Simulation summary

DFT-PBEsol gives Sc2HfO5 (Cmc21) a volume of 13 Å³/atom. DFT-PBEsol gives PbGeSi2O8 (C2/m) a lowest optical phonon at the zone centre (negative if imaginary) of 103.4 cm⁻¹. DFT-PBEsol predicts that CuScSTe (Pmm2) (-1% uniaxial deformation along [001]) has an energy relative to the unstrained cell of 0.381 meV/atom and a uniaxial stress, positive in tension of -0.543 GPa. PET-OMAD-S (machine-learned potential) gives AuLi2Ge (F-43m) (uniaxial strain ∥ [001]: +1.6%, transverse dimensions constant) an energy relative to the unstrained cell of 0.936 meV/atom and a uniaxial stress, positive in tension of 1.261 GPa. WC predicts that Ti2Mo2CN3 (P3m1) (-1.5% uniaxial strain along [0001]) has a calculated band gap of 0.0 eV. Experiment gives unstrained HfO2 (phase not stated) an electronic permittivity of 4 (from refractive index squared) and a refractive index of 1.95 (infrared). DFT-PBEsol gives ferroelectric orthorhombic HfO2 (-1.6% uniaxial deformation along [010]) a lowest optical phonon at the zone centre (negative if imaginary) of 126.4 cm⁻¹, a mean electronic relative permittivity of 5.078 and a long-wavelength refractive index (mean over directions) of 2.253. SevenNet-l3i5 (machine-learned potential) predicts that GaCo3Mn3Si (P4mm) (remark: doubtful: it relaxed to a cell whose proportions differ from the given one's by over 8%) has a bulk modulus of 214 GPa. DFT-PBE gives Fe2MoB4 (Immm) (+0.75% (100) biaxial strain) a density of states within about 0.2 eV of the Fermi level of 0.522 states/eV per atom, a spin polarisation near the Fermi level of -61.53 %, a largest spin moment on one atom of 0.771 μB, an energy relative to the unstrained cell of 1.611 meV/atom and a mean in-plane stress, positive in tension of 4.336 GPa. Experiment gives unstrained WFeO4 (P2/c) an ordered moment of 4.75 μB (for Fe, 30 K, neutron powder diffraction). DFT-PBE gives ferberite (WFeO4) (-1.6% uniaxial deformation along [001]) a density of states within about 0.4 eV of the Fermi level of 0.446 states/eV per atom, a spin polarisation near the Fermi level of -99.88 %, a largest spin moment on one atom of 3.567 μB, an energy relative to the unstrained cell of 1.958 meV/atom and a uniaxial stress, positive in tension of -3.307 GPa. SevenNet-l3i5 (machine-learned potential) gives La3ScO6 (R3) an elastic constant C44 of 42.78 GPa, a Poisson's ratio (Hill average) of 0.322, a longitudinal speed of sound in a polycrystal of 5.404 km/s, a transverse speed of sound in a polycrystal of 2.768 km/s and an elastic Debye temperature of 366.4 K. Experiment gives unstrained CdRbF3 (cubic perovskite, Pm-3m) a bulk modulus of 61.4 GPa (298 K, adiabatic, from single-crystal elastic constants, ultrasonic pulse). DFT-PBEsol gives CdRbF3 (Pm-3m) (in the unit cell of RbMnF3) a bulk modulus of 120 GPa. DFT-PBE gives Cs2ClBr (P4mm) (-1% (001) biaxial strain) a strain normal to the (001) plane of 0.388 %. DFT-PBE gives FeAl3La4O12 (Im-3m) (+1.2% (001) biaxial strain) a density of 6.528 g/cm³ and a mean distance to the nearest neighbour of 2.061 Å. When FeSrO3 (Pm-3m) is measured, the ordered moment is 2.7 μB (cubic perovskite, for Fe, 77 K, stoichiometric, helical order). DFT-PBEsol predicts that cubic perovskite FeSrO3 (Pm-3m) has a density of states within about 0.2 eV of the Fermi level of 0.230 states/eV per atom, a spin polarisation near the Fermi level of -29.68 % and a largest spin moment on one atom of 2.720 μB. DFT-PBEsol gives Ni2SSe (P3m1) a density of states within about 0.2 eV of the Fermi level of 0.835 states/eV per atom, a mean Fermi velocity of 4.044 10⁵ m/s, an elastic constant C11 of 141.4 GPa, an elastic constant C12 of 119.9 GPa, an elastic constant C13 of 80.02 GPa and an elastic constant C33 of 151.7 GPa. DFT (LDA) predicts that MoVC2 (P4/mmm) (remark: without LO-TO splitting) has a highest zone-center phonon of 633 cm-1.